First-principles data

1. Si2GeO6 (space group No. 5): DFT-PBE average electron effective mass 0.53 m0
2. ordered Hf0.5Ti0.5O2 (space group No. 164): DFT-r2SCAN average electron effective mass 1.21 m0
3. Zr2O3S (space group No. 25), +1% biaxial strain in the (001) plane: DFT-PBE average electron effective mass 0.68 m0
4. ScAlN2 (space group P4/mmm), -1.6% biaxial strain in the (110) plane: WC average electron effective mass 0.21 m0
5. ordered MoS0.75Se1.25 (space group No. 6), +0.5% uniaxial strain along [100]: PBE+D3(BJ) (remark: doubtful) average electron effective mass 0.57 m0
6. ScInSi2O7 (space group C2), -1% biaxial strain in the (010) plane: DFT-PBEsol average electron effective mass 0.53 m0
7. β-Si3N4 (space group No. 176), +2% biaxial strain in the (10-10) plane, other dimensions held: GFN1-xTB (tight binding) average electron effective mass 1.32 m0; vs expt.: Si3N4 (amorphous): electron mass 0.5 m_e (film, approximate value)
8. MgSnS2 (space group No. 99): rev-vdW-DF2 average electron effective mass 0.35 m0
9. Rb2S (space group Pnma): DFT-PBEsol average electron effective mass 0.29 m0
10. GeTe (space group No. 194), on the lattice of SnTe: DFT-PBEsol average electron effective mass 0.12 m0
11. MgZnGeO4 (space group I212121): PBEsol+D3 average electron effective mass 0.30 m0
12. Al5BN6 (space group P3m1), at 5 GPa: r²SCAN+rVV10 average electron effective mass 0.37 m0
13. thortveitite-type Y2Si2O7, +3.38% shear strain between [010] and [100]: DFT-PBEsol average electron effective mass 0.50 m0
14. Ga2AlPAs2 (space group P3m1), +0.75% biaxial strain in the (11-20) plane: AM05 average electron effective mass 0.07 m0
15. ZrSiO4 (space group Cm): DFT-PBEsol average electron effective mass 0.67 m0
16. Ag2CeAs2 (space group P-3m1): DFT-PBE (remark: doubtful) average electron effective mass 6.36 m0
17. Cs2AgYF6 (space group No. 225): DFT (LDA) average electron effective mass 0.47 m0
18. CdGa2S4 (space group Fd-3m), -1.2% uniaxial strain along [001]: mBJ average electron effective mass 0.49 m0; vs expt.: unstrained CdGa2S4 (I-4): electron mass 0.19 m_e (single crystal, in the basal plane, 10 K, analysis of measured exciton spectra)
19. Li2TeO3 (space group Cc): mBJ average electron effective mass 1.40 m0
20. Cs2Ga2Br3F3 (space group No. 160): DFT (LDA) (remark: doubtful) average electron effective mass 0.59 m0
21. ordered Cd0.2Zn0.8O (space group No. 8), -0.8% biaxial strain in the (001) plane: DFT-PBEsol (remark: doubtful: the gap is so narrow that the bands may be inverted) average electron effective mass 0.06 m0
22. Cu2GaBS4 (space group No. 82): DFT-PBE average electron effective mass 0.23 m0
23. MgSn2O3, ultrathin sheet, +4% uniaxial strain along a shortest lattice vector: DFT (LDA) average electron effective mass 0.87 m0
24. ordered Zn2Sn0.5Si0.5O4 (space group No. 82), on the lattice of Zn4GeSiO8: DFT-PBEsol average electron effective mass 0.26 m0
25. ordered Na3.5Li0.5B2O5 (space group No. 1), -1% biaxial strain in the (001) plane: DFT-PBE average electron effective mass 0.54 m0
26. Ga2AlN3 (space group Immm), +1% uniaxial strain along [001]: DFT-PBEsol (remark: doubtful) average electron effective mass 0.28 m0
27. Sc2TaVO8 (space group No. 82), -3% biaxial strain in the (001) plane: r²SCAN+D3(BJ) average electron effective mass 3.44 m0
28. LiBiO3 (space group R-3c): DFT-PBEsol average electron effective mass 0.52 m0
29. ordered Mg0.2Zn0.8S0.6Se0.4 (space group No. 160), +1.2% uniaxial strain along [1-100]: AM05 average electron effective mass 0.15 m0
30. Al3Sb2As (space group No. 119): optB88-vdW average electron effective mass 0.10 m0
31. In2ScGa2AlN6 (space group No. 8), +1% uniaxial strain along [001]: DFT (LDA) average electron effective mass 0.20 m0
32. ordered Ga0.875Al0.125P0.375As0.625 (space group No. 6), +2% biaxial strain in the (001) plane, other dimensions held: DFT-PBEsol average electron effective mass 0.05 m0